DFT results

crystal  symmetry  case  method  remark  average volume per atom [A^3/atom]  measured
orthorhombic HfGe2 (hafnium digermanide)  No. 63  -  PBEsol  -  17  volume = 18.03 Å³/atom (diffraction)
CoSi  Fm-3m  -  SevenNet-0 (machine-learned potential)  -  12  -
orthorhombic MoCr2CN2  No. 38  P = 2 GPa  MACE-MPA-0 (machine-learned potential)  -  9  -
Rb5Cl3Br2  Immm  -  PBEsol  -  37  -
WIrCoNi  Pmmm  -  SevenNet-l3i5 (machine-learned potential)  -  13  -
orthorhombic PdPt3  No. 65  -1% strain applied along the [100] axis  PBEsol  -  15  -
rhombohedral Al4NiPt3  No. 146  -  EAM (force field)  -  15  -
trigonal CrLaTeO6  No. 163  +0.75% strain applied along the [11-20] axis  PBEsol  -  13  -
monoclinic SnPb5S4Se2  No. 12  -3% strain applied along the [010] axis  PET-OMAD-S (machine-learned potential)  -  26  -
orthorhombic WSeO6  No. 51  -  PBE  -  15  -
orthorhombic PdCdO2  No. 53  -  SevenNet-0 (machine-learned potential)  -  15  -
monoclinic Pd3IrSi4  No. 6  -  PBE  -  15  -
orthorhombic CuAuLi  No. 74  -  LAK  -  17  -
monoclinic Sb2Se3 (antimony selenide)  No. 12  -  LDA  -  26  Sb2Se3 (Pnma): volume = 27.09 Å³/atom (diffraction)
WNbC2  R-3m  -  PBE  -  11  -
rhombohedral NiRuSi4  No. 166  P = 2.5 GPa  rev-vdW-DF2  -  14  -
cubic HfMn2V  No. 225  -  r2SCAN  doubtful  16  -
rhombohedral Hg2AsBr  No. 160  -  PW91  -  31  -
monoclinic In4PO4I  No. 12  +3% strain applied along the [100] axis  r2SCAN  -  19  -
tetragonal CuAl2 (copper dialuminide)  No. 139  -  vdW-DF-C09  -  14  CuAl2 (I4/mcm): volume = 14.96 Å³/atom (diffraction)
tetragonal NiZr2  No. 140  P = 4.5 GPa  PBEsol  -  17  NiZr2 (I4/mcm) at ambient pressure: volume = 18.47 Å³/atom (diffraction)
InGaSb2  P3m1  at 1.5 GPa  PBEsol  -  31  -
fluorite-type cobalt disilicide  No. 225  biaxial ε∥ = -0.75%, (001) plane  PET-OMAD-S (machine-learned potential)  -  12  unstrained CoSi2 (Fm-3m): volume = 12.87 Å³/atom (diffraction)
hexagonal CuAgLa  No. 187  -  PBE  -  23  -